First-principles data

Sr2PdH4 (space group I4/mmm) (on the lattice of Ca2PdH4) was studied in evGW0@r2SCAN, where its theoretical minimum direct energy gap equals 1.681 eV.
LiLa2O3H (space group Immm) was studied in r2SCAN+rVV10 (remark: doubtful: it includes the strain energy of another functional's geometry), where its ΔH_f equals -2.90 eV atom⁻¹.
BaSrBi4O12 (space group C2/m) (+1.6% biaxial strain in the (001) plane, other dimensions held) was studied in r²SCAN, where its avg. NN distance r_NN equals 2.186 Å, its shortest Bi–X distance (X in the first shell) equals 2.119 Å and its d_max from Bi to its first coordination shell equals 2.154 Å.
Within r²SCAN, Ru8Co (space group I4/mmm) is found to have a D(E) averaged from about 0.2 eV below to about 0.2 eV above E_F of 1.059 states/eV per atom, a spin polarization near E_F of -9.80 % and a max. atomic spin moment m_s of 1.968 Bohr magnetons.
Cd2Mg5S7 (space group R3m) was studied in r²SCAN, where its ΔH_f equals -1.41 eV atom⁻¹.
monoclinic NbTe2 (space group C2/m) was studied in LDA, where its volume equals 25.3 Å3/atom. Experimentally, it has a volume of 26.20 Å³/atom (diffraction).
Within PET-OMat-S (machine-learned potential), In2GeS (space group Cm) is found to have a volume of 29.5 Å3/atom.
beta′-TaRu (+1% biaxial strain in the (100) plane) was studied in HSE06, where its D(E) averaged from about 0.2 eV below to about 0.2 eV above E_F equals 0.636 states/eV per atom and its mean Fermi velocity ⟨v_F⟩ equals 7.269 10⁵ m/s.
C20H46N2O2Zn2 (space group P-1) was studied in r2SCAN+D3(BJ) (remark: doubtful: the cell isn't fully relaxed), where its ΔH_f equals -0.23 eV atom⁻¹.
Within r²SCAN, Au7Ni2 (space group P-31m) (-0.5% uniaxial strain along [1-100]) is found to have a D(E) averaged from about 0.2 eV below to about 0.2 eV above E_F of 0.588 states/eV per atom, an E_strain of 0.109 meV/atom and a σ (uniaxial, tension positive) of -0.398 GPa.
Within B3PW91, In3AlP2Sb2 (space group P3m1) (+1% biaxial strain in the (10-10) plane, other dimensions held) (remark: doubtful) is found to have a theoretical band gap of 0.55 eV.
Within GGA-PBEsol, PbCdSSe (space group Cm) is found to have an average first-shell bond length around the Cd site of 2.753 Å.
Within r²SCAN, Mg2Ta2O7 (space group C2/m) is found to have a harmonic average of the effective mass of holes over crystal directions of 1.567 m_0 and a median ħω of optical transitions of 9.217 eV.
Within HSE06, Mg2SnCdSe4 (space group C2/m) (-1.5% biaxial strain in the (010) plane) is found to have a lattice parameter a of 13.19 Å, a lattice constant b of 4.055 Å, a unit-cell parameter c of 6.804 Å, a theoretical density of 5.518 g/cm3, an avg. NN distance r_NN of 2.745 Å and a shortest Se–X distance (X in the first shell) of 2.689 Å.
Within HSE06, Ca3Sc3Ge2TaO14 (space group P321) (on the lattice of Ca3Sc3Si2TaO14) is found to have a theoretical band gap of 6.05 eV.
SrZn4Ge3 (space group P4/mmm) was studied in MS-PBEl, where its D(E) averaged from about 0.2 eV below to about 0.2 eV above E_F equals 0.218 states/eV per atom.
Within GGA-PBEsol, Y2FeC2 (space group C2/m) is found to have a D(E) averaged from about 0.2 eV below to about 0.2 eV above E_F of 0.605 states/eV per atom, a spin polarization near E_F of 10.41 % and a max. atomic spin moment m_s of 0.650 Bohr magnetons.
Nb2AlN (space group P6_3/mmc) was studied in PBEsol+DMFT, where its maximum long-time d-shell magnetic moment in the paramagnetic phase equals 0.050 Bohr magnetons, its maximum instantaneous local moment of a d shell equals 1.692 Bohr magnetons and its mass enhancement factor equals 1.104.
Within r2SCAN+D3(BJ), C4H9NO2Se (space group P-1) (+1% uniaxial strain along [010]) is found to have a theoretical band gap of 4.26 eV.
Within LDA, MnZn6Ga6 (space group C2/m) is found to have a magnetic moment per atom of 0.17 μB/atom.
Within HSE06, wurtzite MgTe (space group P6_3mc) (+1.8% shear strain between [1-100] and [11-20]) is found to have an avg. NN distance r_NN of 2.792 Å, a shortest Mg–X distance (X in the first shell) of 2.792 Å and a d_max from Mg to its first coordination shell of 2.801 Å.
Ta7Ni6 (space group R-3m) was studied in GGA-PBEsol, where its volume equals 14.0 Å3/atom.
Within SevenNet-l3i5 (machine-learned potential), SrAl2As2 (space group R-3m) is found to have an incompressibility of 52 GPa.
Nb5C4N (space group R-3m) (at 10 GPa) was studied in r²SCAN, where its (V − V_0)/V_0 equals -2.988 %.